PBEsol gives ordered Zr<sub>2</sub>In<sub>0.5</sub>Al<sub>0.5</sub>N [P-6m2] (+2% biaxial strain parallel to (0001)) a volume of 17.0 Å³ per atom.
Experimentally, KO3Cl (P21/m) has a volume of 17.05 Å³/atom (diffraction). PBE+D3(BJ) predicts that KO3Cl phase II [R3m] has a volume of 16.5 Å³ per atom.
GFN1-xTB (tight binding) gives Sn3Ge3Si2 [P3m1] a volume of 26.9 Å³ per atom.
PBEsol predicts that WGeO<sub>4</sub> [I-4m2] has a volume of 13.9 Å³ per atom.
PET-OMat-S (machine-learned potential) gives Pt<sub>3</sub>NiGeSi<sub>3</sub> [Pm] (+1% strain applied along the [001] axis) a volume of 15.0 Å³ per atom.
LDA gives the Zr-V-W compound ZrV<sub>2</sub>W<sub>3</sub> [Cmmm] a volume of 15.2 Å³ per atom.
MACE-MPA-0 (machine-learned potential) gives ordered Hf<sub>0.25</sub>Zr<sub>0.75</sub>O<sub>2</sub> [R-3m] a volume of 11.3 Å³ per atom.
CHGNet 0.3.0+D3(BJ) (machine-learned potential) predicts that GeSi<sub>2</sub>O<sub>6</sub> [C2] (+1% biaxial strain parallel to (001)) has a volume of 13.3 Å³ per atom.
MACE-MPA-0 (machine-learned potential) predicts that the strontium zirconium ruthenium oxide Sr<sub>2</sub>ZrRuO<sub>6</sub> [C2/m] has a volume of 13.5 Å³ per atom.
PBE+D3(BJ) gives InGa3TeSe3 [P3m1] (+2% biaxial strain in the (0001) plane) a volume of 27.6 Å³ per atom.
PET-MAD-S 1.6 (machine-learned potential) predicts that the hafnium niobium nitride HfNb<sub>2</sub>N<sub>3</sub> [I4/mmm] has a volume of 11.2 Å³ per atom.
Tersoff (force field) gives GeSi<sub>2</sub> [Imm2] (at p = 0.5 GPa) a volume of 20.7 Å³ per atom.
PET-MAD-S 1.6 (machine-learned potential) predicts that Ga2Al3P5 [I-4m2] (at 6 GPa) has a volume of 19.1 Å³ per atom.
PET-OMat-S (machine-learned potential) predicts that In<sub>4</sub>Ga<sub>2</sub>P<sub>3</sub>As<sub>3</sub> [Cm] (-2% strain applied along the [001] axis) has a volume of 25.8 Å³ per atom.
PBE gives the manganese palladium boride Mn<sub>8</sub>Pd<sub>4</sub>B [Fd-3m] a volume of 15.7 Å³ per atom.
r2SCAN predicts that the Cu-Al compound Cu<sub>4</sub>Al<sub>3</sub> [C2/m] (+2% biaxial strain parallel to (001)) has a volume of 12.9 Å³ per atom.
In experiments on unstrained MgGeO3 (C2/c), the volume is 10.88 Å³/atom (293 K, diffraction). rigid-ion Morse (force field) predicts that clinopyroxene magnesium metagermanate (+2.4% strain applied along the [001] axis) has a volume of 12.3 Å³ per atom.
Stillinger-Weber (force field) predicts that Zn<sub>3</sub>S<sub>2</sub>Se [Cc] (-0.8% strain applied along the [100] axis) has a volume of 21.0 Å³ per atom.
PBEsol gives the cesium gold titanium fluoride Cs<sub>2</sub>AuTiF<sub>6</sub> [Fm-3m] (at p = 3 GPa) a volume of 18.3 Å³ per atom.
Experiment gives Pd (Fm-3m) at ambient pressure a volume of 14.71 Å³/atom (diffraction). SevenNet-l3i5 (machine-learned potential) gives Pd [Fm-3m] (at 5 GPa) a volume of 15.0 Å³ per atom.
PBEsol gives the barium copper sulfide BaCu<sub>2</sub>S<sub>3</sub> [Cmcm] a volume of 19.9 Å³ per atom.
PBE gives ordered CuIn<sub>0.5</sub>Al<sub>0.5</sub>S<sub>2</sub> [P-3m1] a volume of 21.2 Å³ per atom.
PBEsol gives Nb4VN5 [P-6m2] (-2% biaxial strain in the (0001) plane) a volume of 9.9 Å³ per atom.
r2SCAN predicts that TiTaSiGe [Pmm2] has a volume of 15.8 Å³ per atom.
LDA gives CdI2-type hafnium(IV) selenide (+0.75% biaxial strain parallel to (0001)) a volume of 23.6 Å³ per atom.
PBEsol predicts that L12 Ag3Au [Pm-3m] has a volume of 16.7 Å³ per atom.
SevenNet-0 (machine-learned potential) gives the scandium copper manganese sulfide ScCuMn<sub>2</sub>S<sub>4</sub> [P4/mmm] (remark: doubtful: it relaxed to a cell whose proportions differ from the given one's by over 8%) a volume of 16.4 Å³ per atom.
LDA predicts that In<sub>3</sub>PSb<sub>2</sub> [I-4m2] has a volume of 30.5 Å³ per atom.
In experiments on unstrained Ge (Fd-3m), the volume is 22.64 Å³/atom (298 K, diffraction). GFN1-xTB (tight binding) gives BC8 germanium (-3% biaxial strain parallel to (111)) a volume of 21.8 Å³ per atom.
PBEsol predicts that ordered InP<sub>0.5</sub>As<sub>0.5</sub> [Pmn2<sub>1</sub>] has a volume of 26.7 Å³ per atom.
PBEsol predicts that ordered BiGa<sub>0.5</sub>Al<sub>0.5</sub>O<sub>3</sub> [P-6m2] has a volume of 13.1 Å³ per atom.
As measured, LaTaO4 (Cmc21) at ambient pressure has a volume of 13.70 Å³/atom (diffraction). PET-OMat-S (machine-learned potential) gives lanthanum orthotantalate [P-4m2] (at p = 4.5 GPa) a volume of 12.4 Å³ per atom.